Computed values

C6H7NO3S (#29) by r²SCAN + SOC → r2SCAN gap with the coupling 4.61 eV
thallium tantalum bromide (TlTaBr6) (#15) by r²SCAN + SOC → r2SCAN gap with the coupling 1.89 eV
strontium lead fluoride (Sr2PbF8) (#8) by r²SCAN + SOC → r2SCAN gap with the coupling 3.07 eV
K3Na3CdCl8 (R-3m) by r²SCAN + SOC → r2SCAN gap with the coupling 4.83 eV
magnesium bromide chloride (MgBrCl) (#12) by r²SCAN + SOC → r2SCAN gap with the coupling 5.48 eV
Ba2MgS2Cl2 (I4/mmm) by r²SCAN + SOC → r2SCAN gap with the coupling 3.04 eV
calcium titanium oxide (Ca2TiO4) (#70) by r²SCAN + SOC → r2SCAN gap with the coupling 4.21 eV
francium antimonide (Fr2Sb3) (#69) by r²SCAN + SOC → r2SCAN gap with the coupling 0.48 eV
C8H3BrS3 (P21/c) by r²SCAN + SOC → r2SCAN gap with the coupling 3.00 eV
magnesium tin fluoride (Mg2SnF6) (#162) by r²SCAN + SOC → r2SCAN gap with the coupling 4.59 eV
thorium tetrachloride (ThCl4) (#88) by r²SCAN + SOC → r2SCAN gap with the coupling 4.09 eV
CsSn2As3O12 (#167) by r²SCAN + SOC → r2SCAN gap with the coupling 3.09 eV
strontium bismuth oxide (SrBi2O4) (#12) by r²SCAN + SOC → r2SCAN gap with the coupling 2.93 eV
Cs2K3NpO6 (C2/m) by r²SCAN + SOC → r2SCAN gap with the coupling 1.26 eV
C7H9N3O4 (P-1) by r²SCAN + SOC → r2SCAN gap with the coupling 2.15 eV
silver scandium zirconium selenide (Ag3Sc3ZrSe8) (#166) by r²SCAN + SOC → r2SCAN gap with the coupling 0.94 eV
C5H7N2O3PZn (#14) by r²SCAN + SOC → r2SCAN gap with the coupling 3.24 eV
HgIn2Se4 (I-4) by r²SCAN + SOC → r2SCAN gap with the coupling 0.92 eV; vs experimental value: band gap 1.45 eV
cesium yttrium zirconium sulfide (Cs3Y3ZrS8) (#166) by r²SCAN + SOC → r2SCAN gap with the coupling 2.11 eV
P2Se7 (#2) by r²SCAN + SOC → r2SCAN gap with the coupling 1.20 eV
BaCuScTe3 (Cmcm) by r²SCAN + SOC → r2SCAN gap with the coupling 0.25 eV
cesium platinum antimonide (Cs2PtSb2) (#63) by r²SCAN + SOC → r2SCAN gap with the coupling 0.87 eV
vacancy-ordered double perovskite cesium platinum iodide by r²SCAN + SOC → r2SCAN gap with the coupling 0.50 eV; vs experimental value: band gap 1.3 eV (powder, experimental gap)
(NH4)2C4N12 (#12) by r²SCAN + SOC → r2SCAN gap with the coupling 1.82 eV
ZnYCsTe2Se (#63) by r²SCAN + SOC → r2SCAN gap with the coupling 1.56 eV
Y2H2IBr3 (#156) by r²SCAN + SOC → r2SCAN gap with the coupling 3.23 eV
NaBiCrMoO8 (I-4) by r²SCAN + SOC → r2SCAN gap with the coupling 2.01 eV
GaN5O14 (#5) by r²SCAN + SOC → r2SCAN gap with the coupling 2.18 eV
cesium magnesium chloride (Cs6MgCl8) (#225) by r²SCAN + SOC → r2SCAN gap with the coupling 4.86 eV
ScY2SbO7 (#74) by r²SCAN + SOC → r2SCAN gap with the coupling 3.68 eV
TlYS2O8 (#164) by r²SCAN + SOC → r2SCAN gap with the coupling 5.20 eV
Sc2Te3 (Fddd) by r²SCAN + SOC → r2SCAN gap with the coupling 0.00 eV